Computed values

According to PBE, B1 RbH has an atomic volume of 27.6 Å³/atom. In the lab, it shows a volume of 27.50 Å³/atom (diffraction). At the LDA level, W6C5 (C2/m) (+0.5% uniaxial strain along [100]) shows an atomic volume of 10.7 Å³/atom.